We ran rev-vdW-DF2 on TiWS2Se2 [P3m1] (under 3 GPa pressure) and found that its average volume per atom is 19 Å³/atom.
We ran r²SCAN on SnPb2SeTe2 [Imm2] ((010) in-plane biaxial strain of +0.8%) and found that its average volume per atom is 33 Å³/atom.
When IrPdSi4 [R-3m] (at 2 GPa) is calculated with GGA-PBEsol, the average volume per atom is 15 Å³/atom.
As measured, unstrained MgLa2TiO6 (P21/c) has a volume of 12.10 Å³/atom (diffraction). We ran GGA-PBE on MgLa2TiO6 [P21/c] (-1.5% biaxial strain in the (001) plane) and found that its average volume per atom is 12 Å³/atom.
We ran GGA-PBE on SnPb3S4 [Cmmm] and found that its average volume per atom is 27 Å³/atom.
We ran GGA-PBE on ZnMg2Li [Fm-3m] and found that its average volume per atom is 18 Å³/atom.
When Sn4SiGe3 [Cm] ((001) in-plane biaxial strain of -1.5%) is calculated with optB88-vdW, the average volume per atom is 30 Å³/atom.
Experiment gives unstrained MnO2 (P42/mnm) a volume of 9.30 Å³/atom (diffraction). When MnO2 [P42nm] ((001) in-plane biaxial strain of +1.5%) is calculated with GGA-PBE, the average volume per atom is 10 Å³/atom.
When Ga3In2Sb5 [Imm2] (uniaxial strain ε = -1.2% along [100]) is calculated with PET-MAD-S 1.6 (machine-learned potential), the average volume per atom is 31 Å³/atom.
Experiment gives PbCa3O (Pm-3m) a volume of 22.77 Å³/atom (diffraction). We ran MS2 on antiperovskite PbCa3O and found that its average volume per atom is 23 Å³/atom.
We ran LDA on B3N2As [P-6m2] and found that its average volume per atom is 12 Å³/atom.
We ran GGA-PBE on CrInO3 [Pna21] (FM spin arrangement) and found that its average volume per atom is 11 Å³/atom.
We ran PET-MAD-S 1.6 (machine-learned potential) on MoNbCN [P3m1] and found that its average volume per atom is 11 Å³/atom.
We ran PET-OMat-S (machine-learned potential) on NbScBa2O6 [P4/mmm] and found that its average volume per atom is 15 Å³/atom.
When zinc-blende GaSb [F-43m] (+1.5% biaxial strain in the (110) plane) is calculated with GGA-PBEsol, the average volume per atom is 30 Å³/atom.
We ran PET-OMat-S (machine-learned potential) on Ga2IrMn [P4/mmm] (uniaxial strain ε = -1% along [100]) and found that its average volume per atom is 14 Å³/atom.
When InGaSe2 [R3m] is calculated with SevenNet-0+D3(BJ) (machine-learned potential), the average volume per atom is 27 Å³/atom.
When RuCo3Si8 [C2/m] is calculated with MACE-MPA-0 (machine-learned potential), the average volume per atom is 13 Å³/atom.
When CrMo4Zr3N8 [P3m1] (uniaxial strain ε = -0.8% along [0001]) is calculated with PET-OMat-S (machine-learned potential), the average volume per atom is 11 Å³/atom.
We ran LAK on ZrHfO4 [Cmmm] (uniaxial strain ε = +3% along [001]) and found that its average volume per atom is 13 Å³/atom.
We ran r²SCAN on Sn2GeSi [P-4m2] (uniaxial strain ε = +1% along [110]) and found that its average volume per atom is 28 Å³/atom.
When NaAgS [Cmcm] is calculated with AM05, the average volume per atom is 21 Å³/atom.
We ran SevenNet-0 (machine-learned potential) on GeSi2N4 [Imma] and found that its average volume per atom is 9 Å³/atom.
We ran GGA-PBEsol on GeSiO4 [Cmmm] (-1.5% uniaxial strain along [100]) and found that its average volume per atom is 9 Å³/atom.
When AlInN2 [P-4m2] is calculated with MACE-MPA-0+D3(BJ) (machine-learned potential), the average volume per atom is 13 Å³/atom.
We ran GGA-PBE on MoIn2O6 [P42/mnm] and found that its average volume per atom is 13 Å³/atom.
When ZnSiN2 [P3m1] ((0001) in-plane biaxial strain of +0.75%) is calculated with GGA-PBEsol, the average volume per atom is 11 Å³/atom.
We ran optB88-vdW on CoPtOSe [R3m] and found that its average volume per atom is 14 Å³/atom.
We ran r²SCAN+D3(BJ) on W3TaSe3Te5 [Pm] and found that its average volume per atom is 24 Å³/atom.
When WAs2 [C2/m] (+1.5% uniaxial strain along [100]) is calculated with GGA-PBE, the average volume per atom is 17 Å³/atom.
We ran r²SCAN on Ta2TiSi6 [C222] (uniaxial strain ε = -2% along [010]) and found that its average volume per atom is 14 Å³/atom.
Experiment gives unstrained InP3O9 (Cc) a volume of 13.12 Å³/atom (diffraction). When InP3O9 [Cc] ((001) in-plane biaxial strain of -0.8%) is calculated with GGA-PBE, the average volume per atom is 14 Å³/atom.